DFT results

Calculations on W2MoC3 [Cm] with optPBE-vdW yield an electronic density of states near the Fermi level (within about 0.2 eV) of 0.179 states/eV per atom.
With HISS, we obtain for tantalum aluminum silicide (TaAlSi) [P3212] an electronic density of states near the Fermi level (within about 0.2 eV) of 0.309 states/eV per atom.
With DFT (LDA), we obtain for Ba2Li intermetallic [I4/mcm] an electronic density of states near the Fermi level (within about 0.2 eV) of 1.382 states/eV per atom.
Calculations on Si3Ge2Sn [P3m1] (-1.6% uniaxial strain along [0001]) with DFT (PBEsol) yield an electronic density of states near the Fermi level (within about 0.2 eV) of 0.096 states/eV per atom, a strain-induced change in total energy of 2.678 meV atom⁻¹ and an applied uniaxial stress (σ > 0 for tension) of -2.282 GPa.
Calculations on Ti3Pt2Ga intermetallic [P4/mmm] with TM yield an electronic density of states near the Fermi level (within about 0.2 eV) of 0.973 states/eV per atom.
Calculations on Ni3Cu2 intermetallic [R-3m] (at 8 GPa) with r2SCAN+rVV10 yield an electronic density of states near the Fermi level (within about 0.2 eV) of 0.936 states/eV per atom, a degree of spin polarisation around EF of -62.91 % and a maximum spin magnetic moment on a single atom of 0.633 μ_B.
With rVV10, we obtain for Pt3SeS3Te2 [P3m1] (-1.2% biaxial strain in the (0001) plane) an electronic density of states near the Fermi level (within about 0.2 eV) of 0.369 states/eV per atom, a strain-induced change in total energy of 2.879 meV atom⁻¹ and a mean in-plane stress σ∥ (positive = tensile) of -1.807 GPa.
Calculations on Ag2SiSe3 [Imm2] with DFT (LDA) yield an electronic density of states near the Fermi level (within about 0.2 eV) of 0.101 states/eV per atom.
With HSE12s, we obtain for YTiRh2 [P4/mmm] an electronic density of states near the Fermi level (within about 0.2 eV) of 0.524 states/eV per atom and an average Fermi velocity of 4.245 10⁵ m/s.
With TM, we obtain for Ta2Pb intermetallic [I4/mmm] (-1.2% biaxial strain in the (110) plane) an electronic density of states near the Fermi level (within about 0.2 eV) of 0.406 states/eV per atom, an average Fermi velocity of 5.201 10⁵ m/s, a strain-induced change in total energy of 6.238 meV atom⁻¹ and a mean in-plane stress σ∥ (positive = tensile) of -4.275 GPa.
Calculations on tellurium (Te) [Pm-3m] (at 4.5 GPa) with DFT (LDA) yield an electronic density of states near the Fermi level (within about 0.2 eV) of 0.511 states/eV per atom, an average Fermi velocity of 16.73 10⁵ m/s, a directionally averaged bare plasma frequency of 11.42 eV and a bulk resistivity × MFP, directional mean of 6.346 10⁻¹⁶ Ω m².
With DFT (r2SCAN), we obtain for Ta2Pd intermetallic [I4/mcm] (on the lattice of Ta2Ni) an electronic density of states near the Fermi level (within about 0.2 eV) of 0.851 states/eV per atom, a directionally averaged bare plasma frequency of 4.060 eV, a basal-plane Drude plasma energy ħω_p of 3.617 eV, a c-axis Drude plasma frequency of 4.825 eV, a bulk resistivity × MFP, directional mean of 10.75 10⁻¹⁶ Ω m² and a basal-plane ρλ of 12.29 10⁻¹⁶ Ω m².
With PBEsol+SOC, we obtain for Ta2V2WMo intermetallic [P4mm] (on the lattice of Ta2V2WCr) an electronic density of states near the Fermi level (within about 0.2 eV) of 0.984 states/eV per atom.
With r2SCAN-L, we obtain for lead cadmium tin antimonide (PbCdSn2Sb4) [I-4] (+1.6% biaxial strain in the (001) plane) an electronic density of states near the Fermi level (within about 0.2 eV) of 0.301 states/eV per atom.
Calculations on HfOsCoGa intermetallic [F-43m] with mBEEF yield an electronic density of states near the Fermi level (within about 0.2 eV) of 0.206 states/eV per atom and an average Fermi velocity of 1.962 10⁵ m/s.
Calculations on PtZn2Al intermetallic [P63/mmc] with BEEF-vdW yield an electronic density of states near the Fermi level (within about 0.2 eV) of 0.221 states/eV per atom.
Calculations on Ti3PtZn2 [P-3m1] with hybrid DFT (HSE06) yield an electronic density of states near the Fermi level (within about 0.2 eV) of 0.816 states/eV per atom.
With LAK, we obtain for Zr2AlIn [Pmmm] an electronic density of states near the Fermi level (within about 0.2 eV) of 0.640 states/eV per atom and an average Fermi velocity of 4.419 10⁵ m/s.
With vdW-DF3-opt2, we obtain for titanium iridium germanide (TiIrGe) [F-43m] an electronic density of states near the Fermi level (within about 0.2 eV) of 1.524 states/eV per atom and an average Fermi velocity of 2.200 10⁵ m/s.
With HISS, we obtain for Sr2Cu2SiGe [P-6m2] an electronic density of states near the Fermi level (within about 0.2 eV) of 0.389 states/eV per atom.
With r2SCAN+SOC, we obtain for ScZrGe4 [F-43m] an electronic density of states near the Fermi level (within about 0.2 eV) of 0.813 states/eV per atom.
With DFT (r2SCAN), we obtain for TaAu intermetallic [Cmcm] an electronic density of states near the Fermi level (within about 0.2 eV) of 0.652 states/eV per atom and an average Fermi velocity of 4.816 10⁵ m/s.
Calculations on ordered Ca0.2Sr0.8 [R-3m] with hybrid DFT (HSE06) yield an electronic density of states near the Fermi level (within about 0.2 eV) of 1.261 states/eV per atom, a C11 of 22.44 GPa, a C12 of 9.47 GPa, a C13 of 3.94 GPa, a C33 of 27.02 GPa and a C44 of 2.70 GPa.
With r2SCAN+SOC, we obtain for SrZrCu2Zn2 intermetallic [P-3m1] an electronic density of states near the Fermi level (within about 0.2 eV) of 0.628 states/eV per atom.
Calculations on ZrSn2Se4Te2 [P3m1] (+1.5% biaxial strain in the (0001) plane) with r2SCAN-L yield an electronic density of states near the Fermi level (within about 0.2 eV) of 0.102 states/eV per atom.
When unstrained FePt3 (Cu3Au type, Pm-3m) is measured, the ordered moment is 3.3 μB (for Fe, 0 K, saturation moment). With hybrid DFT (HSE06), we obtain for L12 FePt3 (+1.5% uniaxial strain along [110]) (remark: not the ground state) an electronic density of states near the Fermi level (within about 0.2 eV) of 0.339 states/eV per atom, a degree of spin polarisation around EF of -21.70 %, a maximum spin magnetic moment on a single atom of 3.857 μ_B, a strain-induced change in total energy of 2.947 meV atom⁻¹ and an applied uniaxial stress (σ > 0 for tension) of 4.108 GPa.
Calculations on ordered Ti0.5Zr0.5Zn [Fm-3m] (on the lattice of HfZrZn2) with vdW-DF-cx yield an electronic density of states near the Fermi level (within about 0.2 eV) of 0.409 states/eV per atom.
With DFT (r2SCAN), we obtain for Au2Zn4GeSi [P-6m2] (remark: doubtful) an electronic density of states near the Fermi level (within about 0.2 eV) of 0.420 states/eV per atom.
Calculations on TaMo6 intermetallic [R-3m] (+2% biaxial strain in the (0001) plane) with optB88-vdW yield an electronic density of states near the Fermi level (within about 0.2 eV) of 0.552 states/eV per atom, a strain-induced change in total energy of 14.70 meV atom⁻¹ and a mean in-plane stress σ∥ (positive = tensile) of 7.307 GPa.
When Mo (Im-3m) is measured, the plasma energy is 7.5 eV. When Mo (Im-3m) is measured, the product of resistivity and mean free path is 6.2 10⁻¹⁶ Ω m² (film, 295 K, by Fuchs' model, Fuchs-Sondheimer fit of resistivity against thickness). With r2SCAN-L, we obtain for molybdenum (Mo) an electronic density of states near the Fermi level (within about 0.2 eV) of 0.624 states/eV per atom, an average Fermi velocity of 7.708 10⁵ m/s, a directionally averaged bare plasma frequency of 8.421 eV and a bulk resistivity × MFP, directional mean of 6.206 10⁻¹⁶ Ω m².
Calculations on HfW2VC4 [I4/mmm] with DFT (r2SCAN) yield an electronic density of states near the Fermi level (within about 0.2 eV) of 0.477 states/eV per atom.
With r2SCAN+rVV10, we obtain for Cr6O [P-31m] an electronic density of states near the Fermi level (within about 0.2 eV) of 0.964 states/eV per atom.